When 2H-WS₂ (space group P6₃/mmc, No. 194) (under uniaxial strain of -0.75% in the [112̄0] direction) is calculated with rVV10, the mean atomic volume is 18.5 Å³/atom. In the lab, unstrained WS2 (P63/mmc) shows a volume of 17.68 Å³/atom (diffraction).

When ZnCd₂NiMg₂ (space group F222, No. 22) (under uniaxial strain of -1% in the [100] direction) is calculated with vdW-DF2, the mean atomic volume is 19.2 Å³/atom.

We ran PBEsol on TaCo₆GeSi (space group P6̄, No. 174) (non-spin-polarized) and found that its mean atomic volume is 11.4 Å³/atom.

When Ge3Si5C5Sn3 (space group R3m) (+1.5% biaxial strain in the (0001) plane) is calculated with PET-OMat-S (machine-learned potential), the mean atomic volume is 17.0 Å³/atom.

When NaCl-type LiH is calculated with SCAN, the mean atomic volume is 8.1 Å³/atom. Measurements on it find a volume of 8.45 Å³/atom (diffraction).

When LiCrSSe (space group R3m) is calculated with PBE, the mean atomic volume is 17.3 Å³/atom.

When WTaS₂Se₂ (space group P6̄m2, No. 187) ((0001) in-plane biaxial strain of -1.5%) is calculated with optB88-vdW, the mean atomic volume is 20.1 Å³/atom.

We ran GFN1-xTB (tight binding) on GeSi₂N₄ (space group Imma, No. 74) ((001) in-plane biaxial strain of +1.6%) and found that its mean atomic volume is 9.6 Å³/atom.

We ran MACE-MPA-0 (machine-learned potential) on Ga₂MgAs₂ (space group R3̄m, No. 166) and found that its mean atomic volume is 21.7 Å³/atom.

When C15 LaNi2 (space group Fd-3m) is calculated with PBEsol, the mean atomic volume is 15.8 Å³/atom. Measurements on it find a volume of 16.56 Å³/atom (diffraction).

When CdKI₃ (space group Pm3̄m, No. 221) (at 8 gigapascals) is calculated with PBEsol, the mean atomic volume is 32.8 Å³/atom.

We ran PET-OMat-S (machine-learned potential) on Ag₅PS₄Cl₂ (space group Amm2, No. 38) ((010) in-plane biaxial strain of -1.6%) and found that its mean atomic volume is 21.8 Å³/atom. In the lab, unstrained Ag5PS4Cl2 (Amm2) shows a volume of 21.53 Å³/atom (diffraction).

We ran LDA on Li₂Rb₂AsBr (space group R3m, No. 160) and found that its mean atomic volume is 33.9 Å³/atom.

We ran GFN1-xTB (tight binding) on GeBi2Te4 (space group R-3m) (+1% biaxial strain in the (0001) plane) and found that its mean atomic volume is 28.3 Å³/atom. In the lab, unstrained GeBi2Te4 (R-3m) shows a volume of 29.61 Å³/atom (diffraction).

We ran PBE on PdCo₂Si₆ (space group P3̄m1, No. 164) and found that its mean atomic volume is 13.9 Å³/atom.

When NiPtGeSi (space group Pm, No. 6) ((010) in-plane biaxial strain of -1.5%) is calculated with PBE, the mean atomic volume is 14.4 Å³/atom.

We ran PW91 on rock-salt TiC (space group Fm3̄m, No. 225) and found that its mean atomic volume is 10.2 Å³/atom. In experiments on it, the volume is 10.13 Å³/atom (diffraction).

When Sn₄Fe₆TbGe₂ (space group P6/mmm, No. 191) is calculated with PBE, the mean atomic volume is 16.4 Å³/atom.

When LiB (space group P6₃/mmc, No. 194) is calculated with PBEsol, the mean atomic volume is 10.7 Å³/atom.

We ran PET-MAD-S 1.6 (machine-learned potential) on ordered Sn₀.₂₅Si₀.₇₅ (space group C2, No. 5) and found that its mean atomic volume is 21.2 Å³/atom.

We ran PBE on Sn3Ge3As8 (space group R3) and found that its mean atomic volume is 26.1 Å³/atom.

We ran PET-OMat-S (machine-learned potential) on FeS (space group P63/mmc) and found that its mean atomic volume is 12.2 Å³/atom. Experiment gives FeS (P-62c) a volume of 15.10 Å³/atom (diffraction).

When ordered Hg₀.₅Cd₀.₅Te (space group R3m, No. 160) is calculated with r2SCAN+D3(BJ)-ATM+SOC, the mean atomic volume is 34.7 Å³/atom.

We ran SevenNet-l3i5 (machine-learned potential) on PdNi (space group R-3m) (started as CuPt type) and found that its mean atomic volume is 13.4 Å³/atom.